Computed values

LiNi3 [#25] by PET-OMat-S (machine-learned potential) → E_form -0.01 eV/atom
CdNi4Y [#216] by r²SCAN → unit cell dimension a 6.970 Å, mass per unit volume 8.556 g/cm3, mean nearest-neighbor separation 2.591 Å, shortest Y–X distance (X in the first shell) 2.892 Å, maximum first-shell Y–neighbour separation r_max 3.018 Å [experimental value: a = 7.031 Å (single crystal, 295 K, powder XRD with Si standard)]
PtCoMnV [#47] by PBEsol (remark: doubtful) → magnetization M 0.32 μ_B/atom
Sn2ZnNi9 [#123] by SevenNet-0 (machine-learned potential) → Hill shear modulus 57.98 GPa, Young's modulus (Voigt–Reuss–Hill average) 157.3 GPa, elastic stiffness c11 237.6 GPa, elastic stiffness c12 151.0 GPa, elastic stiffness c13 158.2 GPa, elastic stiffness c33 233.9 GPa
Sn2Mn2Ba [#139] by vdW-DF-cx → E_form -0.17 eV/atom
SiO2 [Cc], +0.75% biaxial strain in the (001) plane by Tersoff (force field) → E_strained − E_unstrained 0.783 meV atom⁻¹, mean biaxial stress (tension positive) 1.085 GPa
C8H4Br2O2 [#15] by rVV10 → E_form -0.17 eV/atom
Sn2TiO6 [#162], P-31m order with 33% unlike pairs by rigid-ion Morse (force field) (remark: doubtful: a label or description may not fit the structure that was computed) → ΔE relative to the P-31m ordered structure (67% unlike pairs) -62.91 meV atom⁻¹